open-framework silicon (Si24) (#63)
functional: r2SCAN
mean atomic volume: 21.7 Å3/atom
measured: Si (Fd-3m): volume = 20.02 Å³/atom (298 K, diffraction)

RbNaPb2Se3 (#2)
functional: r2SCAN
mean atomic volume: 34.2 Å3/atom

aluminum arsenate (#82)
functional: r2SCAN
mean atomic volume: 16.3 Å3/atom
measured: AlAsO4 (P3121): volume = 13.68 Å³/atom (diffraction)

UPtGe (Pnma)
functional: r2SCAN
mean atomic volume: 20.1 Å3/atom
measured: UPtGe (Imm2): volume = 19.49 Å³/atom (diffraction)

Ba2Sc4Ac2O11 (#47)
functional: PBE
mean atomic volume: 14.9 Å3/atom

InAl2P3 (#36)
functional: r2SCANh
mean atomic volume: 22.0 Å3/atom

Ta2ReRuSb2 (#122)
functional: PBE
mean atomic volume: 20.2 Å3/atom

SrZnBi2 (#139)
functional: r2SCAN
mean atomic volume: 30.0 Å3/atom

KOH·4H2O (#14)
functional: r2SCAN+rVV10
mean atomic volume: 8.7 Å3/atom
measured: volume = 9.34 Å³/atom (diffraction)

ZrGa (#166)
functional: r2SCAN
mean atomic volume: 18.5 Å3/atom
measured: ZrGa (I41/amd): volume = 19.20 Å³/atom (diffraction)

K2FeH7 (#44), spin-unpolarized
functional: r2SCAN
mean atomic volume: 13.6 Å3/atom

Bi2O2S (Pnnm)
functional: rev-vdW-DF2
mean atomic volume: 17.9 Å3/atom

Cs2CaSn4 (#63), spin-unpolarized
functional: r2SCAN
mean atomic volume: 47.3 Å3/atom

NbPb8Se (#156)
functional: r2SCAN
mean atomic volume: 28.6 Å3/atom

CuVO(PO4) (Cc)
functional: r2SCAN+rVV10
mean atomic volume: 10.9 Å3/atom

Sr3Ho4O9 (#146)
functional: r2SCAN
mean atomic volume: 15.9 Å3/atom

NiTiF6 (#148)
functional: r2SCAN+U
mean atomic volume: 12.6 Å3/atom

Ta4FeP (#124), spin-unpolarized
functional: r2SCAN
mean atomic volume: 15.6 Å3/atom

AgBrCl8 (#49)
functional: PBE
mean atomic volume: 42.9 Å3/atom

MnRh2O4 (Fd-3m)
functional: r2SCAN+U
mean atomic volume: 11.5 Å3/atom

CuCl4 (#2)
functional: r2SCAN+rVV10
mean atomic volume: 23.5 Å3/atom

Nb3MnCo4B2 (#127)
functional: r2SCAN
mean atomic volume: 11.6 Å3/atom

YMnFeO4 (#10)
functional: r2SCAN
mean atomic volume: 12.7 Å3/atom

ordered HoOBr0.6Cl0.4 (#166)
functional: r2SCAN+rVV10
mean atomic volume: 19.7 Å3/atom

CuBe3 (#160)
functional: PBE
mean atomic volume: 8.8 Å3/atom

RbPbVO4 (#11)
functional: r2SCAN
mean atomic volume: 20.8 Å3/atom

K2TiOS2 (Cc)
functional: PBE
mean atomic volume: 23.4 Å3/atom

lithium cobalt silicate (#82)
functional: r2SCAN+U
mean atomic volume: 10.3 Å3/atom

CrO(SO4) (P-1)
functional: r2SCAN+rVV10
mean atomic volume: 11.2 Å3/atom

BeTiN2 (P3m1)
functional: PBE
mean atomic volume: 8.9 Å3/atom

RaBaFeWO6 (#119)
functional: r2SCAN
mean atomic volume: 13.8 Å3/atom

ScVCl2F4 (#1)
functional: r2SCAN+U
mean atomic volume: 16.2 Å3/atom